In the lab, Cs3Gd(PO4)2 (P21) shows a volume of 19.30 Å³/atom (296 K, diffraction). Cs3Gd(PO4)2 (P21) was studied in DFT-r2SCAN, where its volume equals 19 Å3/atom.
BaRuRhP2 (I-4m2) was studied in DFT-r2SCAN, where its magnitude of the Ru quadrupole coupling constant equals 15.7 MHz, its highest Ru NQR frequency equals 4.70 MHz, its Rh-site Vzz equals 3.14 ×10²¹ V/m², its asymmetry parameter of the electric field gradient at Rh equals 0.00, its P-site Vzz equals -2.42 ×10²¹ V/m² and its asymmetry parameter of the electric field gradient at P equals 0.78.
Within r2SCAN+rVV10, La4GaSe2S (P2/m) is found to have an ε1 at 633 nm of -0.42 and a dielectric loss factor ε″ at 633 nm wavelength of 6.3.
Within DFT-r2SCAN, BaSr2In6O12 (P-6) is found to have an average electron effective mass of 0.27 m0.